Computed values

Task: estimate the r2SCAN result for alpha-tellurium dioxide [P4₁2₁2] ((001) plane strained biaxially by +1%).
Answer: atomic volume 15.2 Å^3/atom
Measurements on unstrained TeO2 (P41212) find a volume of 14.66 Å³/atom (diffraction).

Task: estimate the MACE-MPA-0 (machine-learned potential) result for Ti₂CoAl₃ [Cmmm].
Answer: lowest zone-center optical phonon frequency (negative if imaginary) 81.12 1/cm

Q: What does r2SCAN give for Sc₅GaTe₄ [I4/m] (under 1 GPa pressure)?
A: The relative volume change is -1.519 %.

Q: What does mBEEF give for Sc2MnCo3 [P-3m1] (remark: doubtful: it includes the strain energy of another functional's geometry)?
A: The heat of formation is -0.32 eV atom⁻¹.

Q: What does SevenNet-l3i5 (machine-learned potential) give for dimolybdenum boride [P3̄1m]?
A: The bulk modulus K is 293 GPa.
Experiment gives Mo2B (I4/mcm) a bulk modulus of 310 GPa (powder, XRD in a diamond anvil cell to 40 GPa).

Q: What does LDA+SOC give for WNi₂Ga [P4/mmm]?
A: The calculated energy gap is 0.00 eV.

Task: estimate the MACE-MPA-0 (machine-learned potential) result for LuWN₃ [C2/m] (remark: doubtful: it relaxed to a cell whose proportions differ from the given one's by over 8%).
Answer: Voigt–Reuss–Hill shear modulus 57.30 GPa, E_VRH 151.4 GPa, Poisson's ratio (Voigt–Reuss–Hill average) 0.321, polycrystalline longitudinal sound velocity 4.816 km s⁻¹, transverse sound velocity v_t of the polycrystalline aggregate 2.471 km s⁻¹ and Debye temperature from elastic wave velocities 340.4 K

Q: What does HSE06 give for zinc oxide [R3m]?
A: The calculated energy gap is 2.41 eV.
When ZnO (phase not stated) is measured, the band gap is 3.37 eV (direct, bulk, approximate).

Q: What does M08-HX give for CZTS [Pmn2₁] (under 8 GPa pressure)?
A: The calculated E_g^dir is 4.510 eV and the median energy of optical transitions is 9.954 eV.

Task: estimate the r2SCAN result for LaAu₄Cd₃ [P4/mmm].
Answer: atomic volume 23.4 Å^3/atom

Q: What does PBEsol give for AmI3 [P63/m]?
A: The atomic volume is 36.1 Å^3/atom.

Task: estimate the r2SCAN result for Ga4C2SSe [I-4] (on the lattice of Al4C2SSe).
Answer: harmonic average of the effective mass of holes over crystal directions 0.316 m₀, Voigt–Reuss–Hill shear modulus 70.32 GPa, E_VRH 178.5 GPa, single-crystal elastic constant C11 195.4 GPa and single-crystal elastic constant C12 90.07 GPa